Computed values

NaBiS₂ (sodium bismuth sulfide) in I4₁/amd, uniaxial strain ∥ [110]: +0.5%
functional: HSE06@PBE
computed band gap: 1.19 eV
experiment: NaBiS2 (alloy, Fm-3m): band gap = 1.4 eV (nanostructure, optical absorption)

HfMoNb in P3m1
functional: DFT-LDA
remark: doubtful: it includes the strain energy of another functional's geometry
energy relative to the P4/nmm structure: 24.49 meV/atom

cubic barium stannate in Pm3̄m
functional: rigid-ion Morse (force field)
volume: 14.0 Å³/atom
experiment: volume = 13.87 Å³/atom (diffraction)

Fe3 Ir1 N1 in Pm3̄m
functional: GGA-PBEsol
bulk modulus: 236 GPa

Ag6 Al1 Co1 in P4/mmm
functional: EAM (force field)
remark: not the ground state
bulk modulus: 112 GPa

ordered Ga₀.₅Al₁.₅NP in P3m1, under biaxial strain of -1.5% in the (112̄0) plane
functional: r²SCAN
strain normal to the (11-20) plane: 1.163 %

C40 chromium disilicide in P6₂22, under uniaxial strain of +1% in the [0001] direction, other dimensions fixed
functional: rSCAN
computed smallest direct gap: 0.735 eV
experiment: unstrained CrSi2 (P6222): smallest direct gap = 0.67 eV (optical absorption)

Co1 Nb5 W4 in P4/mmm
functional: DFT-LDA
remark: not the ground state; doubtful
density of states within about 0.2 eV of the Fermi level: 0.814 states/eV per atom

Co3Ni3GeSi5 in Pmm2, -0.5% biaxial strain in the (001) plane
functional: GGA-PBEsol
magnetic moment: 0.10 μB/atom

P3Cl14Br in I4/m, -3% uniaxial strain along [110], other dimensions held
functional: HSE
electron effective mass: 0.68 m_e

ordered Cd₀.₈Zn₀.₂S in I4̄m2
functional: GGA-PBEsol
bulk modulus: 65 GPa

B2 Fe1 Os2 Zr1 in Cmmm, 120-degree spiral spin configuration
functional: HSE
remark: doubtful
energy relative to the parallel start: 92.95 meV per Fe atom

ordered Al₀.₈Ga₀.₂P in I4̄
functional: PET-MAD-S 1.6 (machine-learned potential)
elastic constant C44: 62.42 GPa
Poisson's ratio (Hill average): 0.250
Vickers hardness (empirical estimate): 7.226 GPa
longitudinal speed of sound in a polycrystal: 7.294 km/s
transverse speed of sound in a polycrystal: 4.212 km/s
elastic Debye temperature: 508.9 K

Al2 Cu3 Ta1 in P6₃/mmc
functional: LDA (VWN)
density of states within about 0.4 eV of the Fermi level: 0.357 states/eV per atom

Cd3 F6 S2 Si1 in P3̄m1
functional: MS0
electron effective mass: 0.45 m_e

CaIn2I4 in C2/m
functional: GW (G0W0 from r2SCAN)
computed band gap: 3.59 eV

CaTaNO2 in P4mm
functional: GGA-PBEsol
shear modulus (Hill average): 58.26 GPa
Young's modulus (Hill average): 151.2 GPa
elastic constant C11: 323.1 GPa
elastic constant C12: 75.61 GPa
elastic constant C13: 109.2 GPa

C₁₆H₁₀ZnN₄S₄ in C2, +2% biaxial strain in (010), no Poisson relaxation
functional: r2SCAN+D3(BJ)
computed band gap: 2.93 eV

ordered Na₀.₅Li₀.₅BC in P6̄m2, uniaxial strain ∥ [0001]: +3%
functional: MS2
electron effective mass: 1.11 m_e

Mg2LaBiO6 in R3, R3 order with 25% unlike pairs
functional: RPA@r2SCAN
energy relative to the R3 order with 100% unlike pairs: 34.13 meV/atom

ordered W₀.₅Mo₀.₅S₁.₅Te₀.₅, free-standing 2D crystal, under an in-plane biaxial strain of +1.6%
functional: GGA-PBEsol
remark: doubtful
ionization potential: 5.84 eV

Ag4 Au3 In3 Ni2 in P3m1
functional: GGA-PBEsol
density of states within about 0.4 eV of the Fermi level: 0.503 states/eV per atom

ordered Mg₀.₃₇₅Hg₀.₆₂₅S₀.₈₇₅Se₀.₁₂₅ in P3m1, at the lattice parameters of Cd₃Hg₅S₇Se
functional: HSE
computed band gap: 0.47 eV

Ag1 Br6 Cu1 in R3̄
functional: DFT-LDA
density of states within about 0.2 eV of the Fermi level: 1.382 states/eV per atom

Ag1 Au2 Cu1 In4 Te8 in Amm2, under biaxial strain of +1% in the (001) plane
functional: GGA-PBEsol
energy relative to the unstrained cell: 0.773 meV/atom
mean in-plane stress, positive in tension: 0.411 GPa

C4Cl3CoO4Ge in R3, at 0.5 GPa
functional: r2SCAN+rVV10
electron effective mass: 2.20 m_e

MnAl (manganese aluminum) in P4/mmm, uniaxial strain ∥ [001]: -1.5%
functional: GGA-PBEsol
density of states within about 0.2 eV of the Fermi level: 0.541 states/eV per atom
mean Fermi velocity: 4.599 10⁵ m/s
spin polarisation near the Fermi level: -41.06 %
largest spin moment on one atom: 2.247 μB
energy relative to the unstrained cell: 0.678 meV/atom
uniaxial stress, positive in tension: -1.053 GPa
experiment: unstrained MnAl (τ, P4/mmm): ordered moment = 1.94 μB (for Mn)

In3GaSe4 in R3m, +2% biaxial strain in the (0001) plane, other dimensions held
functional: HSE06+D3
computed band gap: 0.90 eV

Tl2RuCl2Br4 in C2/m
functional: r²SCAN
magnetic moment: 0.22 μB/atom

ordered ZrTe₀.₅Se₀.₅ in P6̄m2
functional: HSE
remark: doubtful: it includes the strain energy of another functional's geometry
formation energy: -1.22 eV/atom

Cr1 Mn1 Pt6 in P4/mmm
functional: GGA-PBEsol
formation energy: -0.28 eV/atom

Mn1 O4 Ti1 V1 in Cm, under biaxial strain of +1.6% in the (010) plane
functional: HSE
computed band gap: 0.00 eV